1. TaPtAl (I4mm): rev-vdW-DF2 cell volume per atom 15.7 Å³ per atom
2. Zn3Ge (Pm-3m): DFT (PBEsol) cell volume per atom 15.4 Å³ per atom
3. SrAl$_{2}$ (P4/nmm): DFT (r2SCAN) cell volume per atom 26.3 Å³ per atom
4. Ti$_{3}$S$_{4}$Se$_{2}$ (P3m1): rev-vdW-DF2 cell volume per atom 19.8 Å³ per atom
5. In$_{3}$Ga$_{2}$P$_{4}$Sb (R3m): r2SCAN+D4 cell volume per atom 24.9 Å³ per atom
6. Ag$_{2}$BrI$_{3}$ (Pm): HSE06+D3(BJ) (remark: doubtful: it relaxed to a cell whose proportions differ from the given one's by over 8%) cell volume per atom 30.4 Å³ per atom
7. KCa$_{2}$InCl$_{6}$ (R3): DFT (PBEsol) cell volume per atom 28.9 Å³ per atom
8. Ca$_{3}$BPO$_{3}$ (P6$_{3}$/mmc): DFT (r2SCAN) cell volume per atom 16.4 Å³ per atom
9. In2Se (P-3m1): rSCAN cell volume per atom 27.7 Å³ per atom
10. NiAs-type magnesium sulfide: DFT-LDA cell volume per atom 17.0 Å³ per atom [measured: MgS (Fm-3m): volume 17.61 Å³/atom (diffraction)]
11. AlBN$_{2}$ (Pmc2$_{1}$), pressure: 6 GPa: DFT (PBEsol) cell volume per atom 7.9 Å³ per atom
12. LiLaSTe (P3m1): DFT (r2SCAN) cell volume per atom 29.7 Å³ per atom
13. Ag$_{2}$SnSe$_{2}$Te (Cmc2$_{1}$): r2SCANh cell volume per atom 29.7 Å³ per atom
14. MgMo$_{2}$S$_{4}$ (Fd-3m): hybrid DFT (HSE06) cell volume per atom 18.8 Å³ per atom
15. Al4GaInP6 (No. 156): DFT (PBEsol) cell volume per atom 21.2 Å³ per atom
16. Y$_{3}$SnAs$_{4}$ (Pm-3m): DFT (r2SCAN) cell volume per atom 24.8 Å³ per atom
17. Y$_{2}$GaSi (Pm): DFT (r2SCAN) cell volume per atom 22.8 Å³ per atom
18. YScIn$_{2}$N$_{4}$ (P4/mmm), under biaxial strain of +2.4% in the (001) plane: hybrid DFT (HSE06) cell volume per atom 13.2 Å³ per atom
19. NbAu$_{2}$ (Immm): DFT (PBEsol) cell volume per atom 16.8 Å³ per atom [measured: NbAu2 (P6/mmm): volume 16.69 Å³/atom (diffraction)]
20. Y$_{6}$Al$_{5}$InO$_{18}$ (Cm): MACE-MPA-0 (machine-learned potential) cell volume per atom 12.4 Å³ per atom
21. LiO8 (Cm), at 6 GPa: hybrid DFT (HSE06) cell volume per atom 9.3 Å³ per atom
22. Rb2NaAgTiSe4 (C222): PET-MAD-S 1.6 (machine-learned potential) cell volume per atom 31.4 Å³ per atom
23. Ru$_{2}$NiPdP$_{2}$ (P-4m2): BEEF-vdW cell volume per atom 14.0 Å³ per atom
24. SrZn$_{2}$PbTeSe$_{3}$ (Pm): hybrid DFT (HSE06) cell volume per atom 29.1 Å³ per atom
25. tetragonal platinum(II) sulfide, -0.5% [100] uniaxial strain: hybrid DFT (HSE06) cell volume per atom 18.6 Å³ per atom [measured: unstrained PtS (P42/mmc): volume 18.36 Å³/atom (diffraction)]
26. δ-niobium nitride: TM cell volume per atom 10.7 Å³ per atom [measured: volume 10.47 Å³/atom (diffraction)]
27. ScGa$_{2}$AlN$_{4}$ (I-4): DFT (r2SCAN) cell volume per atom 11.9 Å³ per atom
28. rock-salt aluminum nitride, under biaxial strain of -1.2% in the (001) plane: MEAM (force field) cell volume per atom 8.4 Å³ per atom [measured: unstrained AlN (P63mc): volume 10.43 Å³/atom (diffraction)]
29. CuPt-ordered Ga2AsSb (R3m), +1.5% biaxial strain in the (0001) plane: DFT-LDA cell volume per atom 25.6 Å³ per atom
30. anti-CdCl2-type diyttrium carbide: PET-OMat-S (machine-learned potential) cell volume per atom 22.9 Å³ per atom [measured: volume 22.71 Å³/atom (diffraction)]
31. CsCl-type LuZn: DFT (PBEsol) cell volume per atom 20.3 Å³ per atom [measured: volume 21.27 Å³/atom (diffraction)]
32. Sc$_{2}$CuAgSn$_{2}$S$_{6}$ (Cm), +2% [100] uniaxial strain: DFT (r2SCAN) cell volume per atom 22.0 Å³ per atom